Calculated properties

B2NP (space group R3m), (11-20) surface, 8.7 Å film
functional: PBE
conduction band minimum below the vacuum level: 4.6 eV

LiNiO6I (space group P312)
functional: PBE
a-axis lattice constant: 4.969 angstrom
lattice parameter c: 4.825 angstrom
ρ: 4.644 g/cm3
average nearest-neighbor distance ⟨d_NN⟩: 1.936 angstrom
shortest interatomic distance: 1.892 angstrom

SnPbAl4O8 (space group #6)
functional: SevenNet-0+D3(BJ) (machine-learned potential)
Voigt–Reuss–Hill shear modulus: 33.51 GPa
VRH Young's modulus: 85.17 GPa
max. Γ phonon freq. (computed cell): 867.8 cm⁻¹
PbAl2O4–SnAl2O4 mixing energy (Ama2 endmembers as reference): -2.693 meV atom⁻¹
ν_H: 0.271
v_L (polycrystal): 4.771 km s⁻¹

Ag4Sb4Se7S (space group #160)
functional: PBEsol
ΔH_f: -0.2 eV atom⁻¹

(100)-oriented PtNiGe2 surface (space group #31), slab thickness = 7.2 Å
functional: r2SCAN
surface formation energy: 1.4 J/m2

(001)-oriented CsReN2F2 surface (space group #15), slab thickness = 6.1 Å
functional: PBEsol
conduction band minimum below the vacuum level: 3.7 eV

Ti2HfMoC4 (space group P2/m), neutral Hf-on-Mo antisite, 32-atom cell
functional: PBE
density of states within about 0.4 eV of the Fermi energy: 0.320 states/eV per atom

hexagonal La2O3
functional: PBE
volume: 17 Å3/atom
experiment: La2O3 (Ia-3): volume 18.62 Å³/atom (diffraction)

CdZnO2 (space group Pmc21)
functional: PBEsol
ΔH_f: -1.2 eV atom⁻¹

(11-20)-oriented wurtzite InP surface, slab thickness = 8.4 Å
functional: HSE06@PBE
calculated band gap: 2.0 eV
experiment: InP (P63mc): band gap 1.42 eV (nanostructure, 300 K, photoluminescence)

Si3C2Ge (space group #44)
functional: PET-OMAD-S (machine-learned potential)
softest optical mode frequency at q = 0 (negative if unstable): 184.2 cm⁻¹

(100)-oriented tetragonal SrTiO3 surface, slab thickness = 8.3 Å
functional: PBE
ionization energy: 6.1 eV
experiment: SrTiO3 (cubic perovskite, Pm-3m): ionisation energy 7.5 eV ((001) face, photoelectron spectroscopy)

r-BN (space group #160)
functional: non-SCC DFTB+LJ (tight binding)
hole eff. mass (directional harmonic avg.): 0.975 m₀

MgZn5O6 (space group #157)
functional: rigid-ion Morse (force field)
remark: without LO-TO splitting
highest Γ-point phonon frequency: 653 cm⁻¹

MgGe5O6 (space group Pmm2)
functional: r2SCAN+rVV10
ρ: 4.651 g/cm3
average nearest-neighbor distance ⟨d_NN⟩: 1.951 angstrom
a-axis lattice constant: 3.952 angstrom
lattice parameter b: 9.632 angstrom
mean nearest-neighbour (NN) distance of germanium for a coordination number of 4: 2.055 angstrom

MgZnO2 (space group #160), neutral Mg vacancy, supercell size: 28 atoms
functional: PBE
net μ_spin per cell: 2 Bohr magnetons
maximum atom-resolved spin moment: 0.374 Bohr magnetons

HfTa3C4 (space group R-3m)
functional: optB88-vdW
density of states within about 0.4 eV of the Fermi energy: 0.293 states/eV per atom

GeSnO4 (space group #65), Bi substituting for Ge, 1 of 4 replaced
functional: r2SCAN+D3(BJ)-ATM
substitution energy: 3.2 eV

TaNbC2 (space group P-6m2), O substituting for C (next to 3 Nb and 2 Ta), 25% O
functional: optB88-vdW
density of states within about 0.4 eV of the Fermi energy: 0.521 states/eV per atom

Hf2VC3 (space group #71)
functional: optB88-vdW
remark: doubtful: it includes the strain energy of another functional's geometry
HfC–VC mixing energy (Fm-3m endmembers as reference): 108 meV atom⁻¹

Sb2SSeTe (space group #160), two-dimensional crystal, 2 ML
functional: r2SCAN+D4
remark: doubtful
ionization energy: 5.2 eV

BaPtZnGa (space group #160)
functional: LDA
density of states within about 0.2 eV of the Fermi energy: 0.493 states/eV per atom
Fermi-surface average of v_F: 5.491 10⁵ m/s

luzonite-type InGa3P4 (space group #215)
functional: LDA
bulk modulus: 84 GPa

SnGeSi2O8 (space group #1)
functional: r2SCAN
volume: 17 Å3/atom

(11-20)-oriented HfC surface (space group #186), slab thickness = 9.4 Å
functional: PBE
remark: doubtful: it includes the strain energy of another functional's geometry
surface formation energy: 1.9 J/m2
experiment: HfC (phase not stated): mean surface energy 2.13 J/m² (1723 K, multiphase equilibrium)

Hf2ZrS6 (space group #164), Se substituting for S (site 1 of 3), 1 of 24 replaced
functional: HSE06@PBE
calculated largest spacing between adjacent energy levels near the Fermi level: 1.617 eV
calculated E_gap (HOMO-LUMO): 1.617 eV

GdFe2Ge2 (space group #139)
functional: PBEsol
density of states within about 0.2 eV of the Fermi energy: 0.996 states/eV per atom
spin polarisation near the Fermi level: 33.10 %
maximum atom-resolved spin moment: 6.815 Bohr magnetons

NiSi3P4 (space group #42), neutral P-on-Ni antisite defect, +0.75% biaxial strain in the (110) plane, 32-atom supercell
functional: PBE
remark: doubtful
net μ_spin per cell: 0.241 Bohr magnetons
maximum atom-resolved spin moment: 0.075 Bohr magnetons

V2ON (space group #123)
functional: LDA
volume: 8 Å3/atom

(110)-oriented ScInN2 surface (space group #123), slab thickness = 4.6 Å
functional: PET-OMAD-S (machine-learned potential)
surface formation energy: 1.0 J/m2

In4AlPAs4 (space group Cm), neutral In vacancy (site 3 of 4), 30-atom cell, from the pure elements
functional: PBE
remark: doubtful
defect formation energy: 3.8 eV

Ag2CuAl3 (space group #156), neutral interstitial H atom, 24-atom supercell, elemental reference states
functional: PET-OMAD-S (machine-learned potential)
defect formation energy: 0.5 eV